Computed values

Q: What does DFT (r2SCAN) give for rock-salt lanthanum monosulfide (under biaxial strain of -2.4% in the (001) plane) (remark: without LO-TO splitting)?
A: The highest-frequency Γ mode without LO–TO splitting is 292 cm^-1.

Q: What does DFT-PBEsol give for B2 MgAg?
A: The electrical resistivity at 300 K is 3.8 μΩ cm.
Experimentally, it has a resistivity of 4.873 μΩ cm.

Q: What does DFT (r2SCAN) give for TaNbMo2 in Fm-3m (remark: without LO-TO splitting)?
A: The highest-frequency Γ mode without LO–TO splitting is 248 cm^-1.

Q: What does DFT-PBEsol give for rock-salt scandium monosulfide in Fm-3m (under biaxial strain of +2% in the (111) plane)?
A: The mean density of states in a window of roughly ±0.2 eV centred on EF is 0.508 states/eV per atom, the average band velocity magnitude at EF is 7.379 10⁵ m/s, the direction-averaged ωp is 6.599 eV, the Drude plasma frequency for light polarized in the basal plane is 6.573 eV, the Drude plasma frequency for light polarized along c is 6.651 eV and the (ρλ)_avg over directions is 8.843 10⁻¹⁶ Ω m².

Task: estimate the DFT (r2SCAN) result for GaAlSb2 in P-4m2 (under biaxial strain of +1.2% in the (001) plane).
Answer: electron effective mass m* 0.12 m_0

Task: estimate the PET-OMAD-S (machine-learned potential) result for GeSi3 in P3m1.
Answer: atomic volume 20.6 Å³/atom

Q: What does PBE+D3 give for AlAs (aluminum arsenide) (under biaxial strain of +1.6% in the (111) plane)?
A: The hole effective mass (harmonic mean over directions) is 0.221 m_0, the strain energy is 5.623 meV per atom and the average in-plane normal stress (+ tensile, − compressive) is 2.400 GPa.

Q: What does PET-MAD-S 1.6 (machine-learned potential) give for marcasite-type ruthenium diarsenide (under biaxial strain of +2% in the (001) plane)?
A: The atomic volume is 17.4 Å³/atom.
As measured, unstrained RuAs2 (Pnnm) has a volume of 16.61 Å³/atom (diffraction).

Task: estimate the SevenNet-0 (machine-learned potential) result for Na2HgS2 in I4/mmm (remark: doubtful: the cell is unstable against strain in DFT).
Answer: compression modulus 21 GPa

Task: estimate the DFT-PBE result for rutile-type rhodium dioxide (under biaxial strain of -4.5% in the (110) plane).
Answer: computed band-gap energy 0.00 eV

Task: estimate the PET-OMAD-S (machine-learned potential) result for Pt2Al3 in P-3m1.
Answer: E_form -0.98 eV per atom
When it is measured, the formation enthalpy is -475 kJ/mol, or -0.9846 eV/atom (quoted from the de Boer and Pretorius compilations).

Q: What does PET-OMAD-S (machine-learned potential) give for HgZnSe2 in R3m?
A: The elastic stiffness c44 is 18.02 GPa, the Voigt-Reuss-Hill Poisson ratio ν_VRH is 0.340, the vL (polycrystal) is 3.423 km/s, the isotropic aggregate VS is 1.686 km/s and the Debye temperature from elastic constants is 191.6 K.

Task: estimate the WC result for HgCd2S3 in P3m1 (lattice parameters set to HgZn2S3 values).
Answer: hole effective mass (harmonic mean over directions) 0.192 m_0

Q: What does DFT-PBEsol give for anti-rutile dititanium nitride (+0.8% uniaxial strain parallel to [110])?
A: The atomic volume is 12.1 Å³/atom.
In the lab, unstrained Ti2N (P42/mnm) shows a volume of 12.37 Å³/atom (diffraction).

Task: estimate the PET-MAD-S 1.6 (machine-learned potential) result for KTlO2 in R-3m.
Answer: atomic volume 15.7 Å³/atom

Task: estimate the PET-OMAD-S (machine-learned potential) result for α-zirconium in P63/mmc (external pressure of 6 GPa).
Answer: lowest ω_opt(Γ) (< 0 if imaginary) 54.89 cm^-1

Q: What does DFT-PBE give for GaAl3N4 in I-42m (-4.5% biaxial strain in the (100) plane)?
A: The atomic volume is 10.4 Å³/atom.

Task: estimate the DFT-PBEsol result for SnSi7 in R3m.
Answer: crystal density 3.028 g/cm³, mean distance to the closest neighbouring atom 2.374 Å, a-axis lattice constant 3.932 Å, lattice parameter c 38.74 Å and mean bond length between the Sn site and its 4 nearest neighbours 2.522 Å

Task: estimate the DFT-PBE result for ZnSe (zinc selenide).
Answer: computed band-gap energy 1.15 eV
When it is measured, the band gap is 2.6 eV (300 K).

Task: estimate the PBEsol0 result for rock-salt lead telluride (under biaxial strain of +1.5% in the (001) plane).
Answer: computed lowest direct bandgap 1.584 eV
Measurements on unstrained PbTe (rocksalt, Fm-3m) find a smallest direct gap of 0.32 eV (300 K).

Q: What does DFT-PBEsol give for TiTaVAl5 in P4/mmm (remark: without LO-TO splitting)?
A: The highest-frequency Γ mode without LO–TO splitting is 351 cm^-1.

Q: What does DFT-PBEsol give for Ta3HfC4 in P4/mmm (remark: without LO-TO splitting)?
A: The highest-frequency Γ mode without LO–TO splitting is 645 cm^-1.

Q: What does DFT-PBE give for GaAlN2 in R3m (-0.5% uniaxial strain parallel to [1-100])?
A: The strain energy is 0.225 meV per atom and the longitudinal stress in uniaxial tension (+) or compression (−) is -1.453 GPa.

Q: What does PET-OMAD-S (machine-learned potential) give for AgPb3 in Pm-3m?
A: The G_VRH is 7.81 GPa, the Hill-averaged Young's modulus is 22.21 GPa, the ω_max(Γ) of the simulation cell is 76.64 cm^-1, the Voigt-Reuss-Hill Poisson ratio ν_VRH is 0.421, the vL (polycrystal) is 2.253 km/s and the isotropic aggregate VS is 0.831 km/s.